Calculated properties

At the PET-MAD-S 1.6 (machine-learned potential) level, Li₄MgZn₃As₄ (P4̄3m, cubic) shows a transverse speed of sound in a polycrystal of 3.214 km/s and an elastic Debye temperature of 404.3 K.
At the PBEsol level, Al₅Sb₃Te₃ (Pmm2, orthorhombic) shows a transverse speed of sound in a polycrystal of 2.139 km/s and an elastic Debye temperature of 227.1 K.
According to PBEsol, HfSnGe₂O₈ (Cmmm, orthorhombic) has a transverse speed of sound in a polycrystal of 3.893 km/s and an elastic Debye temperature of 583.4 K.
According to PBEsol, K₂SnBr₄ (C2/m, monoclinic) has a transverse speed of sound in a polycrystal of 1.414 km/s and an elastic Debye temperature of 144.3 K.
According to PET-OMAD-S (machine-learned potential), Na₄Ca₄As₃P (P4̄3m, cubic) has a transverse speed of sound in a polycrystal of 2.805 km/s and an elastic Debye temperature of 310.4 K.
At the PET-OMat-S (machine-learned potential) level, Ag₄Cd₂Si₂Se₇S (Pm, monoclinic) shows a transverse speed of sound in a polycrystal of 1.686 km/s and an elastic Debye temperature of 190.6 K.
At the PET-OMat-S (machine-learned potential) level, Na₂ZnSnSe₂S₂ (C2, monoclinic) shows a transverse speed of sound in a polycrystal of 1.651 km/s and an elastic Debye temperature of 183.6 K.
According to AM05, GaPSSe₃ (P1, triclinic) has a transverse speed of sound in a polycrystal of 1.873 km/s and an elastic Debye temperature of 210.4 K.
According to BEEF-vdW, Ca₂ZnO₃ (Immm, orthorhombic) has a transverse speed of sound in a polycrystal of 3.412 km/s and an elastic Debye temperature of 475.6 K.
According to PET-OMAD-S (machine-learned potential), Ca₂Mg₂AsSe₂Cl (Imm2, orthorhombic) has a transverse speed of sound in a polycrystal of 2.869 km/s and an elastic Debye temperature of 333.5 K.
According to PBEsol, Ag2Al2Se3Te (C2) has a transverse speed of sound in a polycrystal of 1.857 km/s and an elastic Debye temperature of 211.6 K.
According to PBEsol, Zn₂HgPI₃ (Pm, monoclinic) has a transverse speed of sound in a polycrystal of 1.339 km/s and an elastic Debye temperature of 140.2 K.
According to PBEsol, Ag₂SnSTeSe (Cc, monoclinic) has a transverse speed of sound in a polycrystal of 1.507 km/s and an elastic Debye temperature of 168.1 K.
At the PET-OMat-S (machine-learned potential) level, Ta3NbW2Zn2 (I4mm) shows a transverse speed of sound in a polycrystal of 2.441 km/s and an elastic Debye temperature of 317.5 K.
According to HSE06, CrSi₂ (P4/mmm, tetragonal) (remark: not the ground state) has a transverse speed of sound in a polycrystal of 4.968 km/s and an elastic Debye temperature of 687.3 K. In the lab, CrSi2 (P6222) shows a Debye temperature of 793 K (single crystal, from elastic constants, from the single-crystal elastic constants of Nakamura).
According to MACE-MPA-0 (machine-learned potential), Mg2Cu2AsP (Imma) has a transverse speed of sound in a polycrystal of 2.699 km/s and an elastic Debye temperature of 357.4 K.